compound & space group & system & functional & remark & result & lab value \\
\hline
CdBaPF & P4/nmm, no. 129 & (001) biaxial strain, ε = +3% & DFT-PBE & - & cell volume per atom 23.7 Å^3/atom & - \\
Rh3YC & Pm-3m, no. 221 & +3% uniaxial deformation along [111] & DFT-PBE & - & strain-induced change in total energy 8.376 meV per atom; applied uniaxial stress (σ > 0 for tension) 6.163 GPa & - \\
MgZnO2 & P3m1 & - & PBE+D3 & - & electron effective mass 0.25 m₀ & - \\
Ba3CaBr8 & Pm-3m & - & PET-MAD-S 1.6+D3(BJ) (machine-learned potential) & - & Voigt–Reuss–Hill shear modulus 9.18 GPa; VRH Young's modulus 24.97 GPa; elastic modulus C11 55.00 GPa; elastic modulus C12 17.14 GPa; elastic modulus C44 5.39 GPa; Poisson's ratio (Voigt–Reuss–Hill average) 0.360 & - \\
ZnPb2Te3 & I4/mmm, no. 139 & - & DFT-r2SCAN & doubtful & DOS within ~0.2 eV of E_F 0.060 states/eV per atom & - \\
SiGe & Pmma & +2.4% biaxial strain in the (100) plane & DFT-PBE & - & maximum first-shell Ge–neighbour separation r_max 2.489 Å; perpendicular strain ε_⊥ along the (100) normal -0.915 % & - \\
Bi & Fm-3m & - & SevenNet-0 (machine-learned potential) & - & cell volume per atom 31.6 Å^3/atom & Bi (R-3m): volume = 35.39 Å³/atom (diffraction) \\
PbSn2Nd & P4/mmm, no. 123 & - & DFT (LDA) & - & magnetic moment 0.90 Bohr magnetons per atom & - \\
CoIrRu & P3m1, no. 156 & -1% uniaxial deformation along [11-20] & AM05 & - & calculated band gap 0.00 eV & - \\
SnTiPb2O6 & Pmm2, no. 25 & - & SevenNet-l3i5 (machine-learned potential) & without LO-TO splitting & highest optical phonon frequency at Γ 669 cm-1 & - \\
TaN (tantalum(III) nitride) & P6_3/mmc, no. 194 & - & DFT-PBE & - & cell volume per atom 10.8 Å^3/atom & volume = 9.89 Å³/atom (diffraction) \\
MoCoS2Se2 & - & nanosheet, uniaxial strain of +1.5% in the sheet plane, transverse to the shortest primitive vector & DFT-PBEsol & - & magnetic moment 0.16 Bohr magnetons per atom & - \\
Cu3PS2Se2 & C2, no. 5 & +6.75% shear, axes [100] and [010] & DFT-PBE & - & calculated band gap 0.36 eV & - \\
SiC (carborundum) & P3m1, no. 156 & - & SevenNet-0 (machine-learned potential) & - & formation enthalpy -0.28 eV atom⁻¹ & SiC (cubic, beta, F-43m): formation enthalpy = -65.3 kJ/mol (298.15 K) \\
Ni2Co2Zr3Sr3 & Cm, no. 8 & - & DFT-PBEsol & - & calculated band gap 0.00 eV & - \\
Ti2NbHfSi4 & Pmmm, no. 47 & - & PET-OMAD-S (machine-learned potential) & - & lowest q = 0 optical phonon frequency ν_opt (minus sign if imaginary) -54.26 cm-1 & - \\
MnLaPO & P4/nmm, no. 129 & pressurized to 4 GPa & DFT-HSE06 & - & magnetic moment 0.00 Bohr magnetons per atom & - \\
Ta2Ba4O9 & P6_3/m, no. 176 & (0001) biaxial strain, ε = -2.4% & DFT-r2SCAN & - & calculated E_g^dir 4.470 eV & - \\
SnFe2PbO6 & R3, no. 146 & - & PET-OMat-S (machine-learned potential) & - & Voigt–Reuss–Hill shear modulus 52.09 GPa; VRH Young's modulus 137.7 GPa; elastic modulus C11 238.2 GPa; elastic modulus C12 113.5 GPa; elastic modulus C13 73.78 GPa; elastic modulus C33 180.2 GPa & - \\
Pt6FeMn & P4/mmm, no. 123 & +1% uniaxial deformation along [110] & DFT-PBEsol & - & magnetic moment 1.07 Bohr magnetons per atom & - \\
GeHf5N8 & I-4, no. 82 & - & PET-OMat-S (machine-learned potential) & - & cell volume per atom 13.2 Å^3/atom & - \\
Mn2P2S3Se3 & R3, no. 146 & - & r2SCAN+rVV10 & - & highest spin moment of any atom 4.349 μB & MnPS1.5Se1.5 (alloy, layered rhombohedral, MnPSe3 type, R-3): ordered moment = 4.37 μB (for Mn, 15 K, neutron magnetic PDF) \\
MgLa3 & Pm-3m, no. 221 & - & DFT-r2SCAN & doubtful: it includes the strain energy of another functional's geometry & formation enthalpy -0.03 eV atom⁻¹ & - \\
AlSrEu2P3 & Cmce, no. 64 & - & PBE+U & - & magnetic moment 2.00 Bohr magnetons per atom & - \\